Calculated properties

compound  symmetry  observed  theory  average volume per atom [Å3/atom]
hexagonal Na3Sb  P63/mmc  volume 29.48 Å³/atom (diffraction)  WC  29.3
MgTiPt2  P4/mmm  -  r2SCAN meta-GGA  15.5